Calculations on Ti5VRhNi [Pmm2] with PET-OMat-S (machine-learned potential) yield a minimum optical phonon frequency ω_min at the Γ point (imaginary modes negative) of 146.9 1/cm. With DFT-PBEsol, we obtain for tetragonal La₂RhIn₄Si₂ [I4/mmm, tetragonal] an E_form of -0.52 eV per atom. With DFT-r2SCAN, we obtain for rhombohedral CaOsF₆ [R-3m, rhombohedral] a cell volume per atom of 12.5 Å³ per atom. With DFT-r2SCAN, we obtain for hexagonal Y₈Pd [P-62m, hexagonal] a density of electronic states g(E) within roughly 0.2 eV on either side of the Fermi level of 1.193 states/eV per atom. Calculations on TaNb2Se6H3 [Cc] with HLE17 (remark: doubtful) yield a m_e* of 0.77 m_e. With PET-OMat-S (machine-learned potential), we obtain for orthorhombic Sc₃CuO [Cmcm, orthorhombic] a cell volume per atom of 16.3 Å³ per atom. Calculations on hexagonal MnNiSn [P6₃/mmc, hexagonal] (in the unit cell of MnNiGe) with r2SCAN-L yield a total magnetic moment per atom of 0.91 μB per atom. With optB86b-vdW, we obtain for MoMn2B4 [Immm] a density of electronic states g(E) within roughly 0.2 eV on either side of the Fermi level of 0.353 states/eV per atom, an electron spin polarization in an energy window around E_F of -37.21 % and a maximum atom-resolved spin moment of 1.806 μB. Calculations on NiGeO3 [R32] with LMBJ yield a total magnetic moment per atom of 0.40 μB per atom. Calculations on CaY2Au2AgIn3 [Amm2] with BEEF-vdW yield a density of electronic states g(E) within roughly 0.4 eV on either side of the Fermi level of 0.486 states/eV per atom. Calculations on corundum-type V2O3 [R-3c] (+2.25% shear strain between [0001] and [11-20]) with DFT-PBEsol yield a total magnetic moment per atom of 0.44 μB per atom. Calculations on Cs4CdZnGe2 [C2/m] with DFT-r2SCAN yield a cell volume per atom of 40.3 Å³ per atom. With vdW-DF2, we obtain for hexagonal YRh₃B₂ [P6/mmm, hexagonal] an E_form of -0.64 eV per atom. Calculations on GaAlBP3 [Cm] with DFT-r2SCAN yield a m_h* (harmonic average over directions) of 0.289 m_e, a VRH shear modulus G of 73.37 GPa, a Hill-averaged Young's modulus of 179.0 GPa, an isotropic Poisson ratio (VRH) of 0.220 and a Vickers hardness H_V from an empirical formula of 11.08 GPa. Calculations on monoclinic K₃Ag₂AuAs₂ [P2₁/m, monoclinic] with PET-OMat-S (machine-learned potential) yield a cell volume per atom of 29.0 Å³ per atom. Calculations on YAB (YAl₃B₄O₁₂) (under 8 GPa pressure) with HSE12s yield a calculated lowest direct bandgap of 7.945 eV. Experimentally, YAl3B4O12 (R32) at ambient pressure has an optical gap of 7.5 eV (ultraviolet transmission cutoff). With DFT-r2SCAN, we obtain for tetragonal Sn₄PbTe₅ [I4/m, tetragonal] (remark: doubtful: it includes the strain energy of another functional's geometry) an E_form of -0.30 eV per atom. Calculations on namansilite (NaMnSi₂O₆) (magnetic moments reversed on every other (001) plane) with DFT-PBEsol yield a total magnetic moment per atom of 0.00 μB per atom. With BEEF-vdW, we obtain for monoclinic Hf₂SnTe₆ [C2/m, monoclinic] an E_form of -0.54 eV per atom. With DFT-PBEsol, we obtain for orthorhombic CsAuZnSe₂ [Cmme, orthorhombic] a K_0 of 23 GPa. Calculations on orthorhombic Sn₃O₄ [Pbam, orthorhombic] with r2SCAN+rVV10 (remark: doubtful: it includes the strain energy of another functional's geometry) yield an E_form of -1.62 eV per atom. With DFT-PBEsol, we obtain for orthorhombic VNi₂Si₃ [Ibam, orthorhombic] an E_form of -0.32 eV per atom. Calculations on hexagonal ZnTe [P6₃mc, hexagonal] (+2% uniaxial deformation along [11-20]) with DFT-HSE06 yield a strain averaged over the two transverse directions of -0.529 %. Calculations on trigonal Pb₃Au₂Zn₂P₄ [P-3m1, trigonal] ([11-20], [0001] shear strain component = +1.2%) with DFT-r2SCAN yield a power reflection coefficient at 589 nm of 53.20 %, a n at 589 nm of 4.420, an extinction coefficient κ (λ = 589 nm) of 2.898, a n at 193 nm of 1.093 and an extinction coefficient κ (λ = 193 nm) of 2.062.